Computed values

TiSTe, sheet, -0.75% uniaxial strain in its plane, at right angles to a shortest lattice vector
functional: revPBE
calculated band gap: 0.00 eV

ZnSnO2 [No. 74]
functional: PBE+D3(BJ)
calculated band gap: 1.34 eV

RbTlBi2O4 [No. 5]
functional: HSE06@PBE
calculated band gap: 3.11 eV

W3MoO12 [No. 107]
functional: DFT (PBE)
calculated band gap: 0.31 eV

In2SSeTe, sheet
functional: WC
calculated band gap: 0.00 eV

NbSnSe2Te2 [No. 10], -1.5% biaxial strain in the (001) plane
functional: DFT-LDA
calculated band gap: 0.00 eV

WSSe [Pm], -3.6% biaxial strain in the (001) plane
functional: DFT (PBEsol)
calculated band gap: 0.87 eV
expt.: WSSe (P3m1): optical gap = 1.84 eV (film, 1 layer, photoluminescence band centre)

cobalt pentlandite (Co9S8), -1.5% biaxial strain in the (110) plane
functional: DFT (PBEsol)
calculated band gap: 0.00 eV
expt.: unstrained Co9S8 (Fm-3m): band gap = 0 eV (metallic, no gap)

Al2NP [No. 115], on the lattice of Ga2NP
functional: DFT-LDA
calculated band gap: 0.00 eV

MgSnN2 [R3m]
functional: revPBE+D3(BJ)
calculated band gap: 0.00 eV
expt.: MgSnN2 (alloy, Fm-3m): band gap = 2.3 eV

Li2PbGeS4 [No. 12]
functional: LAK
calculated band gap: 0.39 eV
expt.: Li2PbGeS4 (tetragonal, I-42m): band gap = 2.41 eV

ZrTi3O8 [No. 115]
functional: rSCAN
calculated band gap: 2.41 eV

InAlGaAs3 [No. 8]
functional: DFT (PBE)
calculated band gap: 0.28 eV

TaRu2Al [No. 123], +2.25% shear strain between [100] and [001]
functional: DFT (PBEsol)
calculated band gap: 0.00 eV

WMo3Se2Te6 [P-6m2]
functional: DFT (PBEsol)
calculated band gap: 0.37 eV

KCu2NbSe4 [No. 40]
functional: PBEsol0
calculated band gap: 3.00 eV

YSc2N3 [No. 164], +0.8% uniaxial strain along [1-100]
functional: hybrid DFT (HSE06)
remark: doubtful: the step to a band edge, which was taken from another method's bands, may not hold here
calculated band gap: 0.90 eV

ScInN2 [P4/mmm]
functional: hybrid DFT (HSE06)
calculated band gap: 1.80 eV

GeBi2Sb2Te7 [P3m1], +0.75% shear strain between [1-100] and [0001]
functional: HSE06@PBE
remark: doubtful: the step to a band edge, which was taken from another method's bands, may not hold here
calculated band gap: 0.46 eV

2H delafossite YCuO2, at 12 GPa
functional: DFT-LDA
calculated band gap: 2.76 eV
expt.: YCuO2 (phase not stated) at ambient pressure: optical gap = 3.5 eV

ZrHfO4 [I-4m2], +1.5% biaxial strain in the (001) plane
functional: GW (G₀W₀@PBE)
calculated band gap: 5.69 eV

Mn2Sb2Te5 [No. 164], +3% shear strain between [1-100] and [0001]
functional: rev-vdW-DF2
calculated band gap: 0.00 eV

MgGeSn2O6 [No. 146]
functional: DFT (PBE)
calculated band gap: 1.97 eV

ZrSnSe4 [No. 164], on the lattice of ZrSnS4
functional: hybrid DFT (HSE06)
calculated band gap: 0.45 eV

hexagonal cadmium telluride
functional: PBE+rVV10L
calculated band gap: 0.62 eV
expt.: CdTe (P63mc): band gap = 1.47 eV (film, UV-Vis absorption)

ZrReS2Te2 [No. 187], on the lattice of MoReS2Te2
functional: PBE+D3(BJ)
calculated band gap: 0.00 eV

GaAlN2 [No. 156]
functional: DFT (PBE)
calculated band gap: 2.69 eV

HfPtS4 [No. 10], +1.6% biaxial strain in the (001) plane
functional: LDA (VWN)
calculated band gap: 0.54 eV

PbMoO3 [No. 221], at 20 GPa
functional: SCAN
calculated band gap: 0.00 eV

carbon, sheet
functional: DFT (PBE)
calculated band gap: 0.00 eV

InGa2AlO6 [No. 8]
functional: HSE06@PBE
calculated band gap: 3.27 eV

In3Ga2AlSb6 [No. 5]
functional: DFT-LDA
calculated band gap: 0.00 eV